DFT results

DFT-PBEsol predicts that the (100) tetragonal Na₂ZnSiSe₄ surface in I-4, No. 82 (16.6 Å film) has an E_vac − E_VBM of 5.8 eV. DFT-PBEsol gives the (001) surface of VIr2 in I41/amd (17.3 Å film) a vacuum work function of 5.2 eV. OFR2 predicts that TiCoPtAl in R3m has a largest atomic spin magnetic moment of 1.456 μB. DFT-PBEsol gives a neutral S vacancy (next to 3 Zn) in a sheet of ZnIn2S4 (28-atom cell, from the pure elements) a defect formation enthalpy ΔHf of 1.9 eV. OFR2 predicts that L12 CrNi3 in Pm-3m has a net magnetization of 0.6 μ_B/atom. WC predicts that the (101) α-TeO₂ surface (8.1 Å film) has an E_vac − E_VBM of 5.7 eV. HSE06+D3 gives a sheet of BSe in Fmm2 (4 layers) a computed Eg (direct) of 3.816 eV. DFT-HSE06 gives hexagonal CrP in P-6m2, No. 187 an average DOS within approximately ±0.4 eV of the Fermi level of 0.317 states/eV per atom. HISS gives orthorhombic Hf₂WTiO₈ in Cmm2, No. 35 a largest atomic spin magnetic moment of 0.725 μB. DFT-HSE06 gives the (100) tetragonal CoAu₂Zn₅ surface in I4/mmm, No. 139 (9.8 Å film) a computed bandgap energy of 0.0 eV. DFT-PBEsol predicts that tetragonal RhNi₃ in I4/mmm, No. 139 has a lowest optical phonon frequency at Γ (imaginary shown as negative) of 188.1 cm-1. WC predicts that the (010) monoclinic La₆Co₂N surface in C2/m, No. 12 (5.7 Å film) (remark: doubtful: it includes the strain energy of another functional's geometry) has a γ_surf of 1.0 J/m^2. DFT-PBEsol predicts that La4RuAu3 in Pmm2 has an average DOS within approximately ±0.4 eV of the Fermi level of 0.737 states/eV per atom, a VRH shear modulus G of 20.91 GPa, an isotropic Young's modulus in the Voigt–Reuss–Hill (VRH) scheme of 57.39 GPa, a highest zone-center phonon frequency of the computed cell of 141.2 cm-1, a Poisson's ratio from the Hill-averaged bulk and shear moduli of 0.373 and an isotropic aggregate VP of 3.188 km/s. WC gives the (001) tetragonal La₂NTe surface in P4/nmm, No. 129 (9.3 Å film) an average DOS within approximately ±0.2 eV of the Fermi level of 0.464 states/eV per atom. DFT-PBEsol gives Nb substituting for Ge in ilmenite-type ZnGeO3 in R-3 (1 in 8) a substitution energy of -1.3 eV. DFT-PBEsol predicts that Ga(Pt) (site 2 of 2) in monoclinic Pt₃Ni₅ in C2/m, No. 12 (1 in 9) has an a-axis length of 11.04 Å, a b of 2.630 Å, a lattice parameter c of 8.649 Å, an average distance from the impurity site to the 12 nearest atoms of 2.621 Å and a relative change in volume per atom of -0.755 %. DFT-r2SCAN predicts that Ca substituting for Na in NaBaAgSnSe4 in I-4 (1 in 4) has a computed widest gap in the density of states around EF of 1.175 eV and a computed energy gap between occupied and unoccupied states of 0.000 eV. DFT-PBEsol gives the (11-20) rhombohedral LaHfAs₂ surface in R-3m, No. 166 (10.0 Å film) a vacuum work function of 3.5 eV. DFT-r2SCAN gives triclinic La₄PdSeSO in P-1, No. 2 (remark: doubtful: it includes the strain energy of another functional's geometry) an enthalpy of mixing ΔH_mix from the P2/m end members La₄PdSeS₂ and La₄PdSeO₂ of 48.28 meV per atom. PET-MAD-S 1.6 (machine-learned potential) gives rhombohedral K₄CdBi₂ in R-3m, No. 166 a c44 of 1.61 GPa, a Poisson's ratio from the Hill-averaged bulk and shear moduli of 0.311, an isotropic aggregate VP of 2.331 km/s, a polycrystalline transverse sound velocity of 1.222 km/s and a θD^el of 113.0 K. PET-OMat-S (machine-learned potential) gives tetragonal Ru₄Co₃NiAl₈ in I4/mmm, No. 139 a cell volume per atom of 13 A^3/atom. WC predicts that tetragonal Au₃Cu₂ in I4/mmm, No. 139 has an average DOS within approximately ±0.2 eV of the Fermi level of 0.298 states/eV per atom. r2SCAN+D3(BJ) predicts that Te2Se in R3m has an a-axis length of 4.063 Å and a lattice parameter c of 19.57 Å. WC predicts that Mn(Si) in hexagonal Bi₂Si₃O₉ in P6₃/m, No. 176 (1 in 6) has a net μ_spin per cell of 3 μB and a largest atomic spin magnetic moment of 2.572 μB. DFT (LDA) predicts that the (100) surface of NbRhPtCu in I-4m2 (3.9 Å film) has a vacuum work function of 5.3 eV. DFT-PBEsol predicts that the (11-20) hexagonal CaAuP surface in P6₃/mmc, No. 194 (6.3 Å film) has a γ_surf of 1.1 J/m^2. DFT (LDA) predicts that the (100) tetragonal Mg₂Rh₂Al surface in P4/mbm, No. 127 (12.6 Å film) has a vacuum work function of 4.0 eV. DFT-HSE06 gives O substituting for Se in chalcopyrite AgAlSe2 in I-42d (1 in 16) a substitution energy of -2.1 eV. optB86b-vdW gives neutral V(Au) (next to 3 Au, 3 Ga, 3 In and 1 Sn) in monoclinic Au₃InGaSn in P2₁/m, No. 11 (24-atom cell, from the pure elements) (remark: doubtful: it includes the strain energy of another functional's geometry) a defect formation enthalpy ΔHf of 0.9 eV. DFT-PBEsol gives Cu(Ru) in tetragonal SrRu₂SiP in I4mm, No. 107 (1 in 10) an average DOS within approximately ±0.4 eV of the Fermi level of 0.384 states/eV per atom. SevenNet-0 (machine-learned potential) gives cubic DyPd₂In in Fm-3m, No. 225 a cell volume per atom of 20 A^3/atom. In the lab, it shows a volume of 18.97 Å³/atom (diffraction). DD-RSH-CAM gives neutral Hᵢ in cubic KAt in Fm-3m, No. 225 (32-atom cell) a computed widest gap in the density of states around EF of 4.386 eV, a computed energy gap between occupied and unoccupied states of 4.386 eV and a net μ_spin per cell of 1 μB.